Formula; Symmetry; Case; Functional; Remark; Result; lab value
FeNiAs2O8; Pc; -; PBE+U; -; formation energy -1.47 eV/atom; -
Ga5PAs4; Cm; -; DFT (PBEsol); -; formation energy -0.33 eV/atom; -
iron monoantimonide (FeSb); P63/mmc; non-spin-polarized; LAK; doubtful: it includes the strain energy of another functional's geometry; energy relative to the ferromagnetically initialized state 494.7 meV per Fe atom; -
Ba2ZrTiO6; Amm2; [010]–[100] shear strain: +1.12%; DFT (PBE); -; theoretical band gap Eg 2.82 eV; unstrained Ba2ZrTiO6 (alloy, Pm-3m): band gap 3.3 eV (diffuse reflectance)
MgCd2ZnTe4; Pm; at 6 GPa; r2SCAN meta-GGA; -; CBM effective mass 0.15 m_0; -
TiSnS4; P3m1; -1.5% uniaxial strain parallel to [11-20]; vdW-DF-C09; -; theoretical band gap Eg 0.27 eV; -
MgCdTe2; P4/mmm; -1% uniaxial strain along [001]; PET-OMAD-S (machine-learned potential); without LO-TO splitting; highest-frequency Γ mode without LO–TO splitting 179 cm^-1; -
barium aluminum tantalate (Ba2AlTaO6); P4/mmm; at 12 GPa; DFT (PBEsol); -; V/N 12.0 Å³ per atom; -
Zr2S3Te; P3m1; -; r2SCAN+rVV10; -; DOS within ~0.2 eV of EF 0.438 states/eV per atom; -
CoAg3; P-6m2; +2% biaxial strain in the (0001) plane; DFT (PBE); -; strain perpendicular to the (0001) plane -1.801 %; -
MoSnSe4; P2/m; -; rev-vdW-DF2; -; "ρ 6.249 g/cm3; mean nearest-neighbour distance 2.581 angstrom; lattice constant a 5.738 angstrom; lattice parameter b 3.562 angstrom; c-axis length 6.906 angstrom; lattice parameter β (conventional cell) 92.91 °"; -
PbSn; F-43m; -; PBEsol+SOC; -; theoretical band gap Eg 0.00 eV; -